DFT results

compound, space group, system, theory, remark, result, experiment
Pt4SnSr, #216, -, PET-OMAD-S (machine-learned potential), -, ΔHf -0.57 eV/atom, -
CrTa2, #139, -, MACE-MPA-0 (machine-learned potential), -, isotropic shear modulus μ (Hill approximation) 86.67 GPa; polycrystalline Young's modulus (Hill) 232.6 GPa; elastic modulus C11 407.4 GPa; elastic modulus C12 178.8 GPa; elastic modulus C13 165.8 GPa; elastic modulus C33 370.7 GPa, -
beta-InSe, P63/mmc, "+2% biaxial strain in the (0001) plane, other dimensions held", PBEsol0, -, "calculated direct gap Eg,dir 1.317 eV", unstrained InSe (P63/mmc): band gap 1.28 eV
AuSbO2, R-3m, -2% biaxial strain in the (0001) plane, r2SCAN meta-GGA, -, a-axis lattice constant 3.540 Å; crystallographic density Dx 8.631 g/cm^3; minimum distance from Sb to its nearest neighbors 2.311 Å; longest Sb–X distance (X = first-shell neighbor) 2.311 Å; lattice strain perpendicular to the (0001) planes 2.001 %, -
Fe4NiPt, #191, +2% (0001) biaxial strain, DFT-LDA, -, calculated Eg 0.00 eV, -
HfIrIn5, P4/mmm, -, DFT-LDA, -, average DOS within approximately ±0.2 eV of the Fermi level 0.454 states/eV per atom, -
Cs2HgRb2Sb2, #166, -1% (0001) biaxial strain, r2SCAN meta-GGA, -, "hole effective mass (harmonic mean over directions) 1.261 mₑ; energy difference ΔE with respect to the unstrained lattice 0.826 meV per atom; average in-plane normal stress (+ tensile, − compressive) -0.230 GPa", -
ZrCo5NiGe6, Cmm2, -1% biaxial strain in the (010) plane, r2SCAN meta-GGA, -, longest Ge–X distance (X = first-shell neighbor) 2.614 Å; lattice strain perpendicular to the (010) planes 0.657 %, -
BaCoSn3, I4mm, -, SevenNet-l3i5 (machine-learned potential), without LO-TO splitting, maximum zone-center phonon frequency (no LO-TO splitting) 180 cm^-1, -
AlC2SiTi4, #187, -, PET-OMat-S (machine-learned potential), -, atomic volume 13.5 Å^3/atom, -
Au2CoInPd, #156, -, PET-OMat-S (machine-learned potential), -, isotropic shear modulus μ (Hill approximation) 19.71 GPa; polycrystalline Young's modulus (Hill) 55.67 GPa; elastic modulus C11 135.1 GPa; elastic modulus C12 101.5 GPa; elastic modulus C13 75.35 GPa; elastic modulus C33 178.1 GPa, -
In2Ga3AlAs6, P2, -, r2SCAN meta-GGA, -, atomic volume 24.5 Å^3/atom, -
Co3Ir2Si5, #12, uniaxial strain ε = +0.8% along [100], DFT (PBEsol), -, atomic volume 11.9 Å^3/atom, -
C12H24N2Te2, P-1, -, rVV10, -, bulk modulus B 11 GPa, -
AuCd3Cu2Mg2, #21, -, AM05, doubtful: it includes the strain energy of another functional's geometry, ΔHf -0.10 eV/atom, -
AlCuMg2, #194, -, DFT (PBEsol), -, average DOS within approximately ±0.2 eV of the Fermi level 0.309 states/eV per atom, -